Compound & Symmetry & Case & Functional & Volume [Å³ per atom] & experiment \\
\hline
B20 NiSi & P213 & - & optB88-vdW & 12 & NiSi (Pnma): volume = 12.09 Å³/atom (diffraction) \\
Ti3Mo2 intermetallic & R-3m & - & HSE06 hybrid DFT & 16 & - \\
L12 Ru3Nb & - & ε_biax = -2.4% in the (111) plane & PET-OMat-S (machine-learned potential) & 14 & - \\
Ga2MgO3Se & P1 & - & r2SCAN meta-GGA & 15 & - \\